Bi5PdLi4 in No. 123 was studied in r²SCAN+rVV10, from the Fermi surface, where its mean plasma frequency equals 6.92 eV.

Within r²SCAN+D4, 1T-zirconium diselenide is found to have an electron effective mass of 0.57 electron masses.

Within DFT-r2SCAN, TaMg2N3 in No. 12 (remark: without LO-TO splitting) is found to have a highest zone-center phonon of 730 cm⁻¹.

Within DFT-r2SCAN, OsPbO3 in No. 2 is found to have a magnetic moment of 0.0 μB per atom.

Within DFT-r2SCAN, AcBiSb2O8 in C2 is found to have a static dielectric constant of 17.

Within r²SCAN+rVV10, Be3AsP in No. 9 is found to have a density of 3.19 g/cm³, an energy above competing phases of -2 meV/atom and a cohesive energy of 3.91 eV/atom.

Within PBEsol, quasi-harmonic to first order, skutterudite rhodium triantimonide is found to have a mean linear thermal expansion from 300 to 1000 K by PBEsol of 7.3 10⁻⁶/K, a mean linear thermal expansion at 300 K by PBEsol of 6.9 10⁻⁶/K, a mean Grüneisen parameter at 300 K by PBEsol of 1.30 and a thermal pressure coefficient at 300 K by PBEsol of 2.07 MPa/K. As measured, RhSb3 (Im-3) has a linear thermal expansion coefficient of 12.7 10⁻⁶/K (skutterudite).

AlCo5Li2O8 in No. 71 was studied in r²SCAN+U, where its density equals 5.25 g/cm³ and its energy above competing phases equals 50 meV/atom.

PdSeBr in No. 131 was studied in r²SCAN+rVV10, where its density equals 6.20 g/cm³, its energy above competing phases equals -29 meV/atom, its cohesive energy equals 3.28 eV/atom and its states at Fermi level equals 0.27 per eV per atom.

IrCa2SiI in No. 160 was studied in DFT-r2SCAN, where its formation energy equals -1.2 eV per atom.

Within r²SCAN, of the electrons alone, at long wavelengths, NiAs-type barium oxide is found to have a refractive index of 2.044 and a birefringence of 0.046. Experimentally, BaO (Fm-3m) has a refractive index of 1.98 (at 589.3 nm, 293 K).

PdGeSe in No. 31 was studied in r²SCAN+rVV10, where its density equals 7.49 g/cm³, its cohesive energy equals 4.15 eV/atom and its states at Fermi level equals 0.15 per eV per atom.

Within DFT-r2SCAN, LaBN in No. 63 is found to have a states at Fermi level of 0.28 per eV per atom.

Cs3NbO8 in No. 121 was studied in DFT-r2SCAN, where its volume equals 19 Å³ per atom.

Heusler SnMnNi2 in No. 225 was studied in DFT-r2SCAN, where its density equals 8.86 g/cm³, its energy above competing phases equals 10 meV/atom, its cohesive energy equals 4.19 eV/atom and its states at Fermi level equals 0.50 per eV per atom.

SrKF3 in No. 161 was studied in DFT-HSE06, where its computed band gap equals 8.3 eV.

Within a calculation of effective masses (r²SCAN on HSE06's structure, without spin-orbit coupling), YCsO2 in No. 194 is found to have a distance from the holes' edge to the other spin's of 0.00 eV.

Within DFT-r2SCAN, Al2RhOs in No. 225 is found to have a formation energy of -0.8 eV per atom.

Within G0W0 with spin-orbit coupling, Ga2CaAsH2 in No. 1 is found to have a computed band gap of 1.7 eV.

Within DFT-PBEsol, ReTi2 in No. 164 is found to have a logarithmic mean energy of the phonons that couple of 20.7 meV, a London penetration depth without defects of 51 nm, a coherence length without defects of 791 nm and a product of λ and the phonons' mean square energy of 244 meV².

Pb2DyTaO6 in Imm2 was studied in DFT-r2SCAN, where its density equals 8.99 g/cm³ and its energy above competing phases equals 198 meV/atom.

Cd2(O2)F2 in P21/c was studied in DFT-HSE06, where its computed band gap equals 2.9 eV.

Within PBEsol, quasi-harmonic to first order, Hf2BN in R3m is found to have a mean linear thermal expansion at 300 K by PBEsol of 5.9 10⁻⁶/K, a mean linear thermal expansion from 300 to 1000 K by PBEsol of 7.1 10⁻⁶/K and a mean Grüneisen parameter at 300 K by PBEsol of 1.51.

Within r²SCAN+rVV10, Pb2SnBrF5 in P4mm is found to have a magnetic moment of 0.0 μB per atom.

Within r²SCAN+rVV10 with independent particles and HSE06's gap, where absorption reaches 1 per μm, InMgBr3 in No. 63 (remark: by direct transitions alone, 0.50 eV above the indirect gap) is found to have a photon energy at which absorption reaches 1 per μm of 3.84 eV.

Within DFT-r2SCAN, PdCo in No. 123 is found to have a largest atomic moment of 2.17 μB, a magnetisation of 1.06 T, a size of the spin polarisation at Fermi level of 64 % and a lead of parallel spins over the best other order of 72 meV per magnetic atom. In experiments on PdCo (phase not stated), the ordered moment is 1.97 μB (for Co, neutron diffraction) and the saturation moment per atom is 1.16 μB.

Ba4Sb2O in No. 63 was studied in DFT-r2SCAN, where its volume equals 37 Å³ per atom. Measurements on Ba4Sb2O (I4/mmm) find a volume of 33.55 Å³/atom (diffraction).

α-MgLiP was studied in DFT-r2SCAN, where its density equals 1.92 g/cm³ and its energy above competing phases equals -88 meV/atom.

MoCuF6 in No. 2 was studied in derived from harmonic phonons (r²SCAN+U, with PBEsol+U's Born charges), where its harmonic heat capacity per volume at 298 K by r2SCAN+U equals 2.68 MJ/(m³·K).

Ba4LiNaO2 in No. 97 was studied in r²SCAN+rVV10, where its magnetic moment equals 0.0 μB per atom.

SbSeBr in Pnma was studied in DFT-HSE06, where its magnetic moment equals 0.0 μB per atom.

Within DFT-r2SCAN, RaLaAgCl6 in P-6 is found to have an electronic permittivity of 3.54.